DFT results

compound & symmetry & system & functional & V/N [Å3/atom] & experimental value \\
\hline
LuCeO$_3$ & Pnma & - & r²SCAN & 14 & - \\
Ti6Ni8Be15 & Fm-3m & - & r²SCAN & 10 & - \\
AlCuS$_2$ & Pnma & - & PBE & 22 & AlCuS2 (I-42d): volume 18.38 Å³/atom (diffraction) \\
USr$_2$F$_8$ & I4/mmm & - & r²SCAN+U & 17 & - \\
ZrIr & Cmcm & no spin & r²SCAN & 18 & ZrIr (Pm-3m): volume 18.26 Å³/atom (diffraction) \\
Bi$_2$S$_3$ & R$\bar{3}$c & - & r²SCAN+rVV10 & 27 & Bi2S3 (Pnma): volume 25.11 Å³/atom (diffraction) \\
WLaN$_3$ & R$\bar{3}$c & non-spin-polarized & PBE & 13 & - \\
AgMn$_2$Li$_4$Sb$_3$ & Imm2 & - & r²SCAN & 21 & - \\